Computed values

GGA-PBE gives the (11-20) ilmenite-type ZnGeO3 surface in R-3, no. 148 (7.6 Å thick layer) an ionization potential of 7.2 eV.

LDA predicts that the (010) Y2O3 surface in Pbcn, no. 60 (11.6 Å thick layer) has an ionization potential of 5.5 eV.

LDA predicts that a 2D form of SbAsN2 (remark: doubtful: it relaxed to a cell whose proportions differ from the given one's by over 8%) has an ionization potential of 5.0 eV.

GGA-PBE predicts that the (100) Pb6S3SeTe2 surface in C2/m, no. 12 (19.8 Å thick layer) has an ionization potential of 4.6 eV.

LDA predicts that the (010) CdZnSb3I surface in Cc, no. 9 (5.0 Å thick layer) has an ionization potential of 4.5 eV.

PBE0@PBE predicts that the (110) surface of SiO2 in I-4 (18.8 Å film) has an ionization potential of 9.9 eV. When SiO2 (amorphous) is measured, the ionisation energy is 9.4 eV.

GGA-PBEsol gives the (110) surface of TiSnS4 in Imma (5.0 Å film) an ionization potential of 6.0 eV.

PBE+D3(BJ) gives the (10-10) surface of wurtzite AlN in P63mc (21.4 Å film) an ionization potential of 5.6 eV. Experimentally, AlN (P63mc) has an ionisation energy of 9.5 eV (air-exposed epitaxial film, unchanged after sputter and anneal, synchrotron ARUPS).

HSE gives the neutral V_Se defect in a sheet of GaSe (36-atom supercell) (remark: doubtful) an ionization potential of 5.8 eV.

HSE06+D3(BJ) gives a 2D form of Sb2Se3 in Pnma, no. 62 (1 ML) an ionization potential of 5.6 eV. As measured, Sb2Se3 (orthorhombic, Pbnm setting, Pnma) has an ionisation energy of 5.13 eV ((100) face, XPS valence band edge and secondary electron cut-off).

LDA predicts that a sheet of WMoS2Se2 in Cm (2 layers) (remark: doubtful) has an ionization potential of 5.3 eV.

LDA gives a 2D form of PbTiCl6 in R3, no. 146 (1 ML) (remark: doubtful) an ionization potential of 7.7 eV.

r²SCAN predicts that the (11-20) In2AlNP2 surface in P3m1, no. 156 (7.7 Å thick layer) has an ionization potential of 5.5 eV.

HSE06@PBE predicts that the (010) GeSi2N4 surface in P21/m, no. 11 (4.5 Å thick layer) has an ionization potential of 6.8 eV.

LDA gives a 2D form of 1T-PtSe2 (thickness of 2 layers) an ionization potential of 5.0 eV.

rev-vdW-DF2 predicts that a 2D form of CdPTe3 in R-3, no. 148 (1 ML) has an ionization potential of 5.3 eV.

PBE+D3(BJ) gives a sheet of WSeTe in P63mc (2 layers) (remark: doubtful) an ionization potential of 4.0 eV.

GGA-PBE predicts that the (10-10) wurtzite AlAs surface in P63mc, no. 186 (3.5 Å thick layer) has an ionization potential of 5.6 eV. Experimentally, AlAs (F-43m) has an ionisation energy of 6 eV.

GGA-PBE gives the (100) Ta2O5 surface in Cmmm, no. 65 (9.7 Å thick layer) an ionization potential of 6.1 eV.

GGA-PBE gives the (110) Sr2SeS surface in P4/mmm, no. 123 (6.2 Å thick layer) an ionization potential of 4.6 eV.

HSE06@PBE gives the (10-10) wurtzite ZnTe surface (11.1 Å thick layer) an ionization potential of 5.6 eV. Measurements on ZnTe (phase not stated) find an ionisation energy of 5.76 eV (photothreshold).

GGA-PBEsol predicts that a 2D form of InGaS2 in R3m, no. 160 (thickness of 3 layers) (remark: doubtful) has an ionization potential of 6.3 eV.

LDA predicts that the (010) YScN2 surface in C2/m, no. 12 (8.3 Å thick layer) has an ionization potential of 2.8 eV.

PBEsol+D3(BJ) predicts that a 2D form of Al4Ga2Te3Se3 (remark: doubtful) has an ionization potential of 5.1 eV.